Calculated properties

| compound | symmetry | system | measured | theory | volume [Å³/atom] |
|---|---|---|---|---|---|
| Cu₃Ni | C2/m | (001)-plane biaxial strain: +2.25% | - | DFT (PBEsol) | 11.2 |
| Janus SnSSe | P3m1 | - | - | PBE+D3(BJ) | 23.9 |
| LaIn2N3 | P-3m1 | - | - | r2SCAN+rVV10+SOC | 14.3 |
| AsGa₃Sb₂ | P3m1 | (0001)-plane biaxial strain: +0.75% | - | DFT (PBEsol) | 27.0 |
| CaHf₂O₆Sn | Amm2 | - | - | DFT (PBE) | 14.4 |
| Bi₂O₂Se | I4/mmm | (001)-plane biaxial strain: -0.8% | unstrained Bi2O2Se (I4/mmm): volume = 18.49 Å³/atom (diffraction) | DFT (PBEsol) | 18.1 |
| CrO₆ScZn₃ | R3m | - | - | PBE+U | 12.1 |
| ClNa | - | under 1 GPa | ClNa (Fm-3m) at ambient pressure: volume = 22.42 Å³/atom (295 K, diffraction) | PET-OMat-S (machine-learned potential) | 22.2 |
| ordered MgS₀.₅Se₀.₅ | R3̄m | - | - | DFT (PBE) | 19.3 |
| S₂Zr | P2₁/c | - | - | GFN1-xTB (tight binding) | 21.1 |
| wurtzite GaN | P63mc | at 5 GPa | GaN (P63mc) at ambient pressure: volume = 11.52 Å³/atom (diffraction) | DFT (PBE) | 11.4 |
| C₅MoTa₄ | R3̄m | - | - | DFT (PBEsol) | 10.8 |
| Ge₁₁Pb₅ | P3m1 | - | - | DFT (r2SCAN) | 28.3 |
| C₃Ge₃Pb₄Sn₂ | P3m1 | - | - | rev-vdW-DF2 | 23.6 |
| Fe₂PdPt | P4/mmm | - | - | EAM (force field) | 13.0 |
| Co₂LiPb₆ | P4/mbm | - | - | DFT (PBE) | 23.6 |
| O₆Pb₂TaTi | P4/mmm | +0.5% [100] uniaxial strain | - | DFT (PBEsol) | 12.7 |
| CTi₂ | Fd3̄m | - | - | GFN1-xTB (tight binding) | 12.7 |
| cubic double perovskite Ba₂CaMoO₆ | - | - | volume = 14.71 Å³/atom (diffraction) | DFT (PBE) | 15.1 |
| CoFe₇ | C2/m | +3% [001] uniaxial strain | - | MACE-MPA-0 (machine-learned potential) | 12.0 |
| ordered In₀.₅Ga₀.₅N | Pmc2₁ | -1.5% [001] uniaxial strain | - | GFN1-xTB (tight binding) | 14.8 |
| ordered Ga₀.₇₅Al₀.₂₅P₀.₇₅As₀.₂₅ | Cm | +1.5% [010] uniaxial strain | - | GFN1-xTB (tight binding) | 22.6 |
| CdF₆Pt | R3̄m | - | CdF6Pt (R-3): volume = 13.82 Å³/atom (diffraction) | PBE+D3(BJ) | 15.1 |
| hcp Al | P6₃/mmc | hcp (A3) input geometry | Al (Fm-3m): volume = 16.41 Å³/atom (diffraction) | LAK | 15.9 |